Calculated properties

Within PET-OMat-S (machine-learned potential), B4 Fe2 Ni1 Os1 (space group Pm) is found to have a volume per atom of 8.6 Å³ per atom.

Ge1 O4 Ti1 (space group Imm2) was studied in DFT (PBEsol), where its volume per atom equals 16.0 Å³ per atom.

Pt2 S1 Se3 (space group Pm) was studied in r²SCAN+rVV10, where its volume per atom equals 20.7 Å³ per atom.

α-GeTe (space group R3m) was studied in PET-OMat-S (machine-learned potential), where its volume per atom equals 28.3 Å³ per atom. Experimentally, GeTe (Fm-3m) has a volume of 27.16 Å³/atom (diffraction).

Within MACE-MPA-0 (machine-learned potential), As2 Ga1 In1 (space group Cm) is found to have a volume per atom of 26.8 Å³ per atom.

Within DFT (PBEsol), C2 Hf1 Zr1 (space group R-3m) is found to have a volume per atom of 12.5 Å³ per atom.

Within r2SCAN meta-GGA, Fe1 Mn1 O3 (space group R3c) (remark: not the ground state) is found to have a volume per atom of 10.0 Å³ per atom.

Within rev-vdW-DF2, F1 H3 Na4 (space group Pm-3m) is found to have a volume per atom of 13.2 Å³ per atom.

Within DFT (PBE), CdMnTe2 (space group R3m) (remark: not the ground state) is found to have a volume per atom of 34.1 Å³ per atom.

S3 Se1 W2 (space group Pmn2_1) was studied in PBE+D3(BJ), where its volume per atom equals 18.0 Å³ per atom.

Hf1 Mo1 (space group Cmmm) was studied in SevenNet-l3i5 (machine-learned potential), where its volume per atom equals 18.5 Å³ per atom.

Ta2AsP (space group Imm2) was studied in DFT (PBEsol), where its volume per atom equals 16.2 Å³ per atom.

Within DFT (PBE), Fe1 Pd1 V2 (space group P4/mmm) is found to have a volume per atom of 13.0 Å³ per atom.

Ge1 Mo1 Si3 W1 (space group Pm) was studied in PET-MAD-S 1.6 (machine-learned potential), where its volume per atom equals 13.7 Å³ per atom.

Within DFT (PBE), Co1 Ni1 Si4 (space group R-3m) is found to have a volume per atom of 13.0 Å³ per atom.

N3 Ti1 Zr2 (space group I4/mmm) was studied in DFT (PBE), where its volume per atom equals 11.4 Å³ per atom.

AlB2-type MoB2 was studied in PET-OMAD-S (machine-learned potential), where its volume per atom equals 8.6 Å³ per atom. Experiment gives it a volume of 8.36 Å³/atom (diffraction).

Within MACE-MPA-0 (machine-learned potential), O6 Pb2 Ru1 Zr1 (space group I4/m) is found to have a volume per atom of 13.7 Å³ per atom.

Al1 Ga2 N3 (space group I-4m2) was studied in r2SCAN meta-GGA, where its volume per atom equals 11.1 Å³ per atom.

B3 AlAs was studied in r²SCAN+D3(BJ), where its volume per atom equals 22.6 Å³ per atom. Measurements on it find a volume of 22.67 Å³/atom (diffraction).

Within DFT-LDA, ZrSnS4 (space group P2/m) is found to have a volume per atom of 21.2 Å³ per atom.

Within DFT (PBEsol), Cu3 S3 Se1 Ta1 (space group R3m) is found to have a volume per atom of 20.5 Å³ per atom.

Within DFT (PBEsol), ScTaRuFe (space group P4mm) is found to have a volume per atom of 14.9 Å³ per atom.

Mg5 S6 Se1 Te1 Zn3 (space group Cm) was studied in DFT (PBEsol), where its volume per atom equals 22.8 Å³ per atom.